Computed values

Task: estimate the r2SCAN result for zinc metasilicate [Imm2].
Answer: unit-cell edge length a 2.743 Å, b-axis length 10.85 Å and c-axis lattice parameter 5.851 Å

Q: What does PBE give for Ag3Pd [Pm-3m]?
A: The unit-cell edge length a is 4.090 Å, the crystal density is 10.44 g/cm^3, the avg. NN distance rNN is 2.892 Å and the smallest interatomic separation is 2.892 Å.

In the lab, Bi2O2Se (I4/mmm) shows a = 3.88, c = 12.16 Å (tetragonal layered).
Q: What does PBEsol give for bismuth oxyselenide [I4/mmm]?
A: The unit-cell edge length a is 3.873 Å, the c-axis lattice parameter is 12.15 Å, the crystal density is 9.639 g/cm^3, the avg. NN distance rNN is 2.503 Å and the mean nearest-neighbour (NN) distance of selenium for a coordination number of 20 is 3.520 Å.

Task: estimate the PBE result for Hg1 Mg3 O4 [Cmmm].
Answer: unit-cell edge length a 6.365 Å, b-axis length 8.903 Å and c-axis lattice parameter 3.138 Å

Task: estimate the PBE result for Al4 Pd1 Zn1 [I222] (ε_biaxial = -1.2%, strain plane (100)).
Answer: unit-cell edge length a 4.961 Å, b-axis length 6.162 Å and c-axis lattice parameter 6.296 Å

Q: What does PBEsol give for a Zn-on-Al substitution in Al2 Mg1 [I4_1/amd] (1-in-16 doping, with +1.5% equibiaxial strain parallel to (001))?
A: The unit-cell edge length a is 5.476 Å, the c-axis lattice parameter is 7.467 Å, the average nearest-neighbor distance at the 6-coordinate dopant site is 2.667 Å and the ΔV/V (per-atom volumes) is -0.494 %.

Task: estimate the PBE result for Ga1 In2 N6 Sc3 [C2/m].
Answer: unit-cell edge length a 10.22 Å, b-axis length 4.544 Å, c-axis lattice parameter 6.442 Å, crystal density 6.087 g/cm^3, avg. NN distance rNN 2.224 Å and angle between the a and c axes of the conventional cell 109.0 degrees

Q: What does PBE give for an As-on-S substitution (next to 3 Cd and 1 Mg) in Cd1 Mg1 S2 [R3m] (1 of 14 replaced)?
A: The unit-cell edge length a is 4.109 Å, the c-axis lattice parameter is 20.35 Å, the average nearest-neighbor distance at the 4-coordinate dopant site is 2.609 Å and the ΔV/V (per-atom volumes) is 1.051 %.

Measurements on PtSe2 (P-3m1) find a = 3.728, c = 5.081 Å (Cd(OH)2 type, 293 K, X-ray powder diffraction) and a density of 9.53 g/cm³.
Task: estimate the PBE+D3(BJ) result for 1T-platinum(IV) selenide.
Answer: unit-cell edge length a 3.771 Å, c-axis lattice parameter 4.805 Å, crystal density 9.905 g/cm^3, avg. NN distance rNN 2.527 Å and mean spacing of neighbouring layers 4.805 Å

Q: What does PBEsol give for a Ga-on-Si substitution in Ge1 O4 Si1 [C2] (1 of 6 replaced)?
A: The unit-cell edge length a is 8.999 Å, the b-axis length is 5.074 Å, the c-axis lattice parameter is 8.467 Å, the average nearest-neighbor distance at the 4-coordinate dopant site is 1.818 Å and the ΔV/V (per-atom volumes) is 2.130 %.

As measured, Au1 K1 S1 (Cmcm) has a = 6.304, b = 7.85, c = 6.52 Å (diffraction, on the paper's own axes).
Task: estimate the r2SCAN result for Au1 K1 S1 [Cmcm].
Answer: unit-cell edge length a 6.318 Å, b-axis length 7.850 Å and c-axis lattice parameter 6.673 Å

Q: What does PBEsol give for Al substituting for Cd (site 4 of 4) in Cd4S3Se [P3m1] (1 in 16)?
A: The unit-cell edge length a is 4.152 Å, the c-axis lattice parameter is 13.58 Å, the average nearest-neighbor distance at the 4-coordinate dopant site is 2.322 Å and the ΔV/V (per-atom volumes) is -0.320 %.

Q: What does PBEsol give for Ga2NP [P3m1]?
A: The unit-cell edge length a is 3.514 Å and the c-axis lattice parameter is 17.34 Å.

Q: What does PBE give for Hg substituting for Ga in Ga2MoO6 [P42/mnm] (1 in 8)?
A: The unit-cell edge length a is 4.674 Å, the c-axis lattice parameter is 9.107 Å, the average nearest-neighbor distance at the 6-coordinate dopant site is 2.234 Å and the ΔV/V (per-atom volumes) is 3.218 %.

Task: estimate the PBE result for a Ge-on-Si substitution in β-trisilicon tetranitride (1 of 12 replaced).
Answer: unit-cell edge length a 7.706 Å, c-axis lattice parameter 2.942 Å, average nearest-neighbor distance at the 4-coordinate dopant site 1.837 Å and ΔV/V (per-atom volumes) 1.502 %

Task: estimate the PBEsol result for Pt3Ni3Ge2Si [Pm].
Answer: unit-cell edge length a 6.254 Å, b-axis length 3.478 Å, c-axis lattice parameter 6.318 Å, crystal density 12.94 g/cm^3, avg. NN distance rNN 2.362 Å and angle between the a and c axes of the conventional cell 119.2 degrees